Relaxed structures from a DFT study of rutile GeO2 (P42/mnm) with Sb on 6.25% of the Ge sites (2.2×10²¹ cm⁻³); periodic array of neutral dopants, at the undoped r2SCAN lattice

They can include metastable forms, forms that only their symmetry keeps from distorting, and reference structures, such as a clean host or a free molecule. Many lattices were held, and may come from another functional.

A doped cell (Ge15SbO32), relaxed in r2SCAN on the undoped crystal's lattice:
{"group": "Fmmm", "cell": {"a": 11.48, "b": 12.478, "c": 12.478}, "sites": [["Ge", "4b", 0, 0, 0.5], ["Ge", "8c", 0, 0.25, 0.25], ["Ge", "8f", 0.25, 0.25, 0.25], ["Ge", "8g", 0.2456, 0, 0.5], ["Ge", "16n", 0.1257, 0, 0.2527], ["Ge", "16o", 0.1262, 0.2459, 0.5], ["O", "8h", 0, 0.1503, 0.5], ["O", "8h", 0, 0.158, 0], ["O", "16k", 0.25, 0.0977, 0.25], ["O", "16m", 0, 0.0969, 0.2479], ["O", "16n", 0.1237, 0, 0.4028], ["O", "16n", 0.1319, 0, 0.1002], ["O", "16o", 0.2487, 0.1521, 0], ["O", "32p", 0.1249, 0.249, 0.3477], ["Sb", "4a", 0, 0, 0]]}
